DFT results

| Compound | Space group | System | Theory | Remark | Result | experiment |
|---|---|---|---|---|---|---|
| Ba3MgO | Pm-3m | - | DFT (PBEsol) | - | lowest optical phonon at the zone centre (negative if imaginary) 44.54 cm⁻¹; electron-phonon coupling constant λ 0.691; electrons' mean free path at 300 K 3.050 nm | - |
| ordered Al₀.₅In₁.₅O₃ | R3 | - | DFT-LDA | - | volume 11.3 Å³ per atom | - |
| TaRhPt | P63/mmc | - | OFR2 | - | calculated band gap 0.00 eV | - |
| Mg1 Se3 Zn2 | P3m1 | - | optB86b-vdW | - | formation energy -0.86 eV per atom | - |
| Co1 Pt3 | I4/mmm | - | r2SCAN meta-GGA | - | formation energy -0.10 eV per atom | - |
| Mn2OsAl3 | P4/mmm | - | DFT-LDA | - | magnetic moment 0.67 μB per atom | - |
| Al4SiGe3P4 | Cm | +2% biaxial strain in the (001) plane, other dimensions held | r2SCAN meta-GGA | doubtful | mean electronic relative permittivity 9.775; long-wavelength refractive index (mean over directions) 3.127 | - |
| Ba1 Zn1 | R3̄m | - | DFT (PBEsol) | - | resistivity from phonons at 300 K (in the basal plane) 32.42 μΩ cm; resistivity from phonons at 300 K (along c) 93.41 μΩ cm; electron-phonon coupling constant λ 0.258; electrons' mean free path at 300 K 8.219 nm | - |
| Cu1 N1 Sr1 | P4₂/mmc | - | DFT-LDA | - | formation energy -0.64 eV per atom | - |
| Ca1 Ga6 Li3 Ru2 | R3m | - | PET-OMat-S (machine-learned potential) | - | shear modulus (Hill average) 38.84 GPa; Young's modulus (Hill average) 99.67 GPa; highest zone-centre vibration of the computed cell 386.6 cm⁻¹; energy of mixing from Ca2RuGa3 and Li2RuGa3 in the R-3m structure 1.558 meV/atom; Poisson's ratio (Hill average) 0.283; longitudinal speed of sound in a polycrystal 4.853 km/s | - |
| N1 Ti1 | - | - | r2SCAN meta-GGA | - | lattice constant a 4.240 Å; density 5.392 g/cm³; mean distance to the nearest neighbour 2.120 Å; shortest distance from Ti to another atom 2.120 Å | a = 4.238 Å (rocksalt), density = 5.43 g/cm³ (theoretical density) |
| Al1 Cl6 Cs2 Li1 | Fm3̄m | at 1 GPa | TPSS | - | volume 25.2 Å³ per atom | - |